Calculated properties

Au (Fm-3m)
functional: PBE
average volume per atom: 17.9 Å³/atom
experiment: volume 16.96 Å³/atom (diffraction)

ScIn3Te4(100) surface (I-42m), film thickness 12.4 Å
functional: PBEsol
electron affinity: 4.59 eV

BAs, sheet
functional: PBEsol
E_vac − E_VBM: 4.97 eV

ordered InP0.6As0.4 (R3m)
functional: PBEsol
remark: doubtful: the gap is so narrow that the bands may be crossed or inverted
calculated band gap E_g: 0.03 eV
experiment: InP0.6As0.4 (alloy, F-43m): band gap 0.93 eV (film, 4 K, photoluminescence)

CoFe(11-20) surface (P-6m2), film thickness 7.5 Å
functional: r2SCAN
E_vac − E_F: 4.10 eV

Hf3Si2 (P4/mbm), Zr-on-Hf substitution (ZrHf) (6-fold site), doped with 16.7% zirconium
functional: r2SCAN
unit cell dimension a: 7.007 angstrom
unit-cell parameter c: 3.672 angstrom
⟨d⟩ from the doped site to its 6 NNs: 2.783 angstrom
change in cell volume per atom: 0.770 %

CdCl2 (R-3m), sheet, 2 layers
functional: SevenNet-0+D3(BJ) (machine-learned potential)
cleavage energy E_cl: 0.18 J m⁻²

half-Heusler YAuPb(110) surface, film thickness 14.3 Å
functional: r2SCAN
density of electronic states g(E) within roughly 0.2 eV on either side of the Fermi level: 0.306 states/eV per atom

CdZnSSe (P3m1), neutral S interstitial (S_i), 36-atom supercell
functional: PBE
greatest distance moved by any host atom: 1.045 angstrom

tetragonal WSi2(001) surface, film thickness 15.7 Å
functional: PBE
mean NN distance: 2.582 angstrom
slab thickness d between the centres of the outermost atoms: 14.28 angstrom
shortest interatomic distance: 2.546 angstrom

MgCdZnO3(100) surface (P21/m), film thickness 16.4 Å
functional: SevenNet-l3i5+D3(BJ) (machine-learned potential)
surface energy σ: 1.95 J m⁻²

3R-WS2 (R3m)
functional: PBE0+D3(BJ)-ATM
calculated largest gap near E_F: 2.244 eV
calculated E_gap (HOMO-LUMO): 2.244 eV
experiment: optical gap 2.07 eV (3R)

Al2SiO5 (Pnnm), Sn-on-Al substitution (SnAl) (5-fold site), sublattice concentration 1/8
functional: TPSS
calculated largest gap near E_F: 2.902 eV
calculated E_gap (HOMO-LUMO): 0.000 eV
experiment: undoped Al2SiO5 (andalusite, Pnnm): band gap 9.2 eV (300 K, normal-incidence specular reflectance)

α-PbO2-type SnO2(100) surface (Pbcn), film thickness 7.2 Å
functional: PW91
E_vac − E_VBM: 7.82 eV
experiment: SnO2 (P42/mnm): ionisation energy 7.9 eV

ZnSO4(100) surface (I-4), film thickness 5.0 Å
functional: PBE
E_vac − E_VBM: 8.21 eV

IrAgSi2(100) surface (Pmn21), film thickness 5.4 Å
functional: PET-OMAD-S (machine-learned potential)
surface energy σ: 1.54 J m⁻²

Sb4S4BrI3 (Pm), neutral I antisite on the S site (IS) (site 3 of 4), 24-atom supercell, elemental reference states
functional: LDA
remark: doubtful: it includes the strain energy of another functional's geometry
defect formation energy: 0.84 eV

ordered Sc0.5Ga0.5N (P4/mmm)
functional: PBE
density of electronic states g(E) within roughly 0.4 eV on either side of the Fermi level: 0.030 states/eV per atom

Y2ClF (R3m)
functional: PBE
average volume per atom: 24.3 Å³/atom

BaSr3Ca2Mo2O12 (P-4m2)
functional: PET-OMAD-S (machine-learned potential)
average volume per atom: 14.0 Å³/atom

SiGe2N4(010) surface (P21/m), film thickness 7.6 Å
functional: PBEsol
calculated direct band gap: 0.944 eV

Zn2Sn2GeO8 (C2/m)
functional: PBEsol
remark: doubtful
hole conductivity effective mass (directional harmonic mean): 3.517 m₀

Ga2AlSb3 (P3m1), (11-20) surface, 6.6 Å film
functional: HSE06@PBE
E_vac − E_VBM: 5.00 eV

Pb2SnSe3 (P-3m1), neutral Li interstitial, 24-atom cell, from the pure elements
functional: MACE-MPA-0 (machine-learned potential)
defect formation energy: -0.61 eV

CdSnO3 (C2/m)
functional: r2SCAN
remark: doubtful: it includes the strain energy of another functional's geometry
E_f: -1.59 eV atom⁻¹

MgCd2Zn2Te5 (Cm)
functional: PBEsol
unit cell dimension a: 7.714 angstrom
b: 4.454 angstrom
unit-cell parameter c: 18.49 angstrom

beta-GaSe (P63/mmc), sheet, 2 layers thick
functional: HSE06@PBE
E_vac − E_VBM: 5.88 eV
experiment: GaSe (phase not stated): ionisation energy 5.4 eV

Ru2Ni (P-3m1), Co-on-Ru substitution (CoRu), doped with 25% cobalt
functional: PBE
density of electronic states g(E) within roughly 0.4 eV on either side of the Fermi level: 1.399 states/eV per atom
spin polarization near the Fermi level: -11.31 %
net magnetic moment of the simulation cell (spin only): 2.027 μ_B
largest local spin magnetic moment μ_spin: 1.614 μ_B

ScZrGa2Ge2 (C2), Hf-on-Sc substitution (HfSc), sublattice concentration 1/6
functional: r2SCAN
density of electronic states g(E) within roughly 0.4 eV on either side of the Fermi level: 0.397 states/eV per atom

ordered Cd0.5Hg0.5Te (R3m), neutral Cd-site vacancy (VCd), 28-atom supercell
functional: PBE
mean radial displacement of the defect's first coordination shell (positive outward): -0.236 angstrom
greatest distance moved by any host atom: 0.298 angstrom

rock-salt TiN, neutral N-site vacancy (VN), 32-atom supercell
functional: revPBE
density of electronic states g(E) within roughly 0.4 eV on either side of the Fermi level: 0.410 states/eV per atom

MgHgZnTe3 (P3m1)
functional: PBE+D3(BJ)
remark: doubtful: it includes the strain energy of another functional's geometry
E_f: -0.41 eV atom⁻¹